Simulation summary

DFT (PBEsol) run on (100)-oriented ordered Si0.5Ge0.5 surface in C2/m, No. 12, 12.8 Å layer with hydrogen surface passivation finished: ionization potential (IP) = 4.5 eV
DFT (PBEsol) run on rock-salt BaSe finished: unit-cell edge length a = 6.579 Å, density = 5.046 g/cm³, avg. NN distance rNN = 3.289 Å, minimum atomic pair distance r_min = 3.289 Å; vs experiment: a = 6.59 Å (powder, X-ray diffraction), density 5.02 g/cm³ (B1)
HSEsol run on Sb3GaSe4Te2, 2D form finished: theoretical width of the largest electronic gap close to EF = 0.843 eV, theoretical energy gap between occupied and unoccupied states = 0.843 eV
DFT (PBEsol) run on WTaSTe3 in Pm, No. 6 (remark: doubtful) finished: c-axis length = 13.76 Å
PBE0@PBE run on Sb2Se3 in Pnma, sheet, 2 layers finished: ionization potential (IP) = 5.6 eV; vs experiment: Sb2Se3 (orthorhombic, Pbnm setting, Pnma): ionisation energy 5.13 eV ((100) face, XPS valence band edge and secondary electron cut-off)
PET-OMat-S+D3(BJ) (machine-learned potential) run on MgHfTa2O8 (magnesium hafnium tantalum oxide) in P2, No. 3, neutral interstitial lithium atom, 24-atom simulation cell, with respect to the elemental phases finished: formation enthalpy = -0.7 eV
DFT (PBE) run on (10-10)-oriented hcp Co surface in P63/mmc, No. 194, film thickness 6.5 Å finished: surface energy γ = 2.3 J/m2; vs experiment: Co (β (HCP), P63/mmc): mean surface energy 2.1 J/m²
DFT (r2SCAN) run on ordered Al0.2In0.4Ga0.4P in I-4m2, No. 119, arsenic dopant on a phosphorus site (next to 4 In), substitution level 1/25 finished: theoretical width of the largest electronic gap close to EF = 1.409 eV, theoretical energy gap between occupied and unoccupied states = 1.409 eV
SevenNet-0 (machine-learned potential) run on zinc-blende InSb in F-43m, (110) surface, 13.7 Å film finished: surface energy γ = 0.3 J/m2
DFT (PBE) run on MnP-type NiSi finished: ΔEf = -0.5 eV atom⁻¹; vs experiment: formation enthalpy -20.5 kcal/mol (298 K, listed as formation energy)
DFT (PBEsol) run on Si2N2O in Cmc21, (010) surface, 5.5 Å film finished: E_vac − E_CBM = 3.8 eV
CHGNet 0.3.0 (machine-learned potential) run on MgZnO2 in P4/mmm finished: average volume per atom = 10 Å³ per atom